Simulation summary

Task: estimate the SevenNet-l3i5 (machine-learned potential) result for Sc4P3Se in No. 221.
Answer: formation energy from the elements -1.6 eV per atom

Q: What does MS0 give for SnCdSTe in No. 25?
A: The formation energy from the elements is -0.3 eV per atom.

Task: estimate the rVV10 result for WZrTe4 in R3m.
Answer: formation energy from the elements -0.3 eV per atom

Task: estimate the WC result for the calcium silver sulfide CaAg2S2 in No. 164.
Answer: formation energy from the elements -1.0 eV per atom

Task: estimate the MACE-MPA-0 (machine-learned potential) result for Ta6WPt in I4/mmm.
Answer: formation energy from the elements -0.2 eV per atom

Q: What does HSE give for the tantalum tin selenide TaSnSe2 in No. 187?
A: The formation energy from the elements is -0.7 eV per atom.

Task: estimate the GGA-PBEsol result for La2Ir2Zn in Immm.
Answer: formation energy from the elements -0.6 eV per atom

Q: What does LDA give for the magnesium cadmium hafnium oxide MgCdHf2O6 in No. 38 (remark: doubtful: it includes the strain energy of another functional's geometry)?
A: The formation energy from the elements is -3.0 eV per atom.

Task: estimate the GGA-PBEsol result for Au2InAg2Sb in P-4m2.
Answer: formation energy from the elements 0.0 eV per atom

Task: estimate the r²SCAN result for Mg4Zn2S3Se3 in P3m1.
Answer: formation energy from the elements -1.3 eV per atom

Q: What does PET-MAD-S 1.6 (machine-learned potential) give for AgTaWMo in Pmmm?
A: The formation energy from the elements is 0.4 eV per atom.

Q: What does SG4 give for the hafnium titanium silicide HfTiSi4 in No. 12?
A: The formation energy from the elements is -0.5 eV per atom.

Q: What does LDA give for ScSbO4 in C2/m (remark: doubtful: it includes the strain energy of another functional's geometry)?
A: The formation energy from the elements is -2.6 eV per atom.

Task: estimate the HSE result for the titanium cobalt hydride Ti2CoH2 in No. 139 (remark: doubtful: it includes the strain energy of another functional's geometry).
Answer: formation energy from the elements -0.5 eV per atom

Task: estimate the PET-OMAD-S (machine-learned potential) result for the tantalum titanium vanadium carbide Ta2Ti3VC3 in No. 156.
Answer: formation energy from the elements -0.7 eV per atom

As measured, PtGe (Pnma) has a formation enthalpy of -91 kJ/mol (by direct synthesis calorimetry).
Q: What does r²SCAN give for PtGe in P213?
A: The formation energy from the elements is -0.3 eV per atom.